Experiment gives KSbO3 (R-3) a volume of 15.11 Å³/atom (diffraction). ilmenite potassium metaantimonate was studied in r²SCAN, where its atomic volume equals 15 Å³ per atom.
Within GGA-PBE, a monoclinic GeSiN2O(100) slab (P2_1, no. 4) (4.8 Å film) is found to have an electron affinity of 4.2 eV.
Experimentally, InSe (R3m) has a band gap of 1.39 eV (nanostructure, 7 layers, 300 K, Photoluminescence). Within PBE+D3(BJ), a 2D sheet of monoclinic indium monoselenide (C2/m, no. 12) (1 layer) is found to have a calculated energy gap of 1.8 eV.
Within PBE+rVV10L, a neutral Na monovacancy in α-sodium aluminate (under +1.2% of biaxial strain in the (0001) plane (on the ordered crystal's own axes), 28-atom cell, from the pure elements) (remark: doubtful: it includes the strain energy of another functional's geometry) is found to have a formation energy of 3.6 eV.